Calculated properties

monoclinic NbCl4 [C2/m, #12], under an applied pressure of 1 GPa | optB88-vdW | average volume per atom: 23.5 Å³ per atom [measured: NbCl4 (C2/m) at ambient pressure: volume = 24.57 Å³/atom (diffraction)]
Sr2ZrFeO6 [Fm-3m], -0.8% uniaxial strain along [110] | GGA-PBE | ρ: 5.586 g/cm^3 | mean distance to the closest neighbouring atom: 2.086 Å | shortest bond length from O to its first coordination sphere: 1.886 Å | largest O–ligand distance in the first coordination shell: 2.077 Å | strain averaged over the two transverse directions: 0.225 %
L12 Pd3Pt | SevenNet-l3i5 (machine-learned potential) | isotropic shear modulus μ (Hill approximation): 56.96 GPa | aggregate Young's modulus Y (VRH): 155.3 GPa | C11: 229.7 GPa | C12: 168.7 GPa | C44: 86.39 GPa | ν (Hill average): 0.363
cubic ZnWO4 [F-43m, #216], fixed ZnTeO4 cell | GGA-PBEsol | calculated direct band gap: 5.078 eV